DFT results

Crystal & Symmetry & Method & Remark & Result & experiment \\
\hline
Ho$_2$CuGe$_4$O$_{12}$ & No. 2 & r2SCAN+U & 4f levels left out & calculated smallest valence-to-conduction band separation at the same k-point 2.89 eV & - \\
Ti$_2$CoIrAs$_2$ & No. 6 & HSE & - & calculated smallest valence-to-conduction band separation at the same k-point 1.63 eV; calculated E$_{gap}$ with SO coupling 1.31 eV; calculated smallest direct gap including spin–orbit coupling (SOC) 1.54 eV & - \\
SrCdB$_2$O$_5$ & No. 15 & HSE & - & calculated smallest valence-to-conduction band separation at the same k-point 5.10 eV; calculated E$_{gap}$ with SO coupling 5.10 eV & - \\
bismuth scandate & No. 161 & GW (G0W0@r2SCAN) & - & calculated smallest valence-to-conduction band separation at the same k-point 4.69 eV; QP renormalization factor Z$_{VBM}$ 0.76; renormalisation factor Z at the conduction-band minimum 0.82; calculated E$_{gap}$ with SO coupling 4.11 eV; calculated smallest direct gap including spin–orbit coupling (SOC) 4.22 eV & - \\
LaCrO4(OH) & P21/c & HSE & - & calculated smallest valence-to-conduction band separation at the same k-point 4.16 eV; calculated E$_{gap}$ with SO coupling 3.93 eV & - \\
TlNiInF$_6$ & No. 149 & HSE & - & calculated smallest valence-to-conduction band separation at the same k-point 5.46 eV; calculated E$_{gap}$ with SO coupling 5.03 eV & - \\
C$_{18}$H$_{12}$ & No. 15 & HSE & - & calculated smallest valence-to-conduction band separation at the same k-point 3.18 eV; calculated E$_{gap}$ with SO coupling 3.10 eV & optical gap = 3.3 eV (20 K, transmission EELS) \\
LiTl$_2$AgTe$_2$ & No. 72 & HSE & - & calculated smallest valence-to-conduction band separation at the same k-point 1.21 eV; calculated E$_{gap}$ with SO coupling 0.95 eV; calculated smallest direct gap including spin–orbit coupling (SOC) 1.07 eV & - \\
SiO2 & Pmmn & HSE & - & calculated smallest valence-to-conduction band separation at the same k-point 7.29 eV; calculated E$_{gap}$ with SO coupling 7.29 eV & SiO2 (P42/mnm): optical gap = 8.75 eV (single crystal, 290 K, optical absorption threshold); SiO2 (α-quartz, P3121): band gap = 8.9 eV \\
BaMoF$_7$ & No. 11 & HSE & - & calculated smallest valence-to-conduction band separation at the same k-point 2.10 eV & - \\
K$_2$LiRh$_3$F$_{12}$ & No. 166 & HSE & - & calculated smallest valence-to-conduction band separation at the same k-point 3.60 eV; calculated E$_{gap}$ with SO coupling 3.50 eV & - \\
potassium tetrachloroiodate & No. 140 & HSE & - & calculated smallest valence-to-conduction band separation at the same k-point 3.43 eV; calculated E$_{gap}$ with SO coupling 3.31 eV; calculated smallest direct gap including spin–orbit coupling (SOC) 3.31 eV & - \\